| crystal | space group | case | method | remark | result | measured |
|---|---|---|---|---|---|---|
| monoclinic InVO4 | C2/m | - | r2SCAN meta-GGA | - | computed band gap 3.35 eV | - |
| PtPd | P-6m2 | - | HSE06 hybrid DFT | - | volume 15.0 Å³/atom | - |
| body-centered cubic vanadium metal | - | - | DFT (PBEsol) | - | density of states within about 0.4 eV of the Fermi level 1.634 states/eV per atom; Drude plasma energy (mean over directions) 8.414 eV; resistivity times mean free path, ρλ (mean over directions) 3.380 10⁻¹⁶ Ω m² | plasma energy 4.9 eV (295 K, Drude fit) |
| IrPt | P4/mmm | - | DFT-LDA | - | density of states within about 0.2 eV of the Fermi level 1.438 states/eV per atom | - |
| BiNbO4 | Cmc21 | +1% biaxial strain in the (001) plane | PBEsol0 | - | computed smallest direct gap 4.591 eV | unstrained BiNbO4 (P-1): band gap 3.36 eV (powder, diffuse reflectance) |
| NSc2Sn2Y2 | I4/mmm | - | HSE06 hybrid DFT | - | density of states within about 0.2 eV of the Fermi level 0.746 states/eV per atom | - |
| CsI3K2 | P-3m1 | - | DFT-LDA | - | volume 42.5 Å³/atom | - |
| galena (lead monosulfide) | Fm-3m | +2% (111) biaxial strain, out-of-plane dimension fixed | DFT-LDA | doubtful: the gap is so narrow that the bands may be crossed or inverted | computed band gap 0.08 eV | unstrained PbS (Fm-3m): band gap 0.4 eV (bulk) |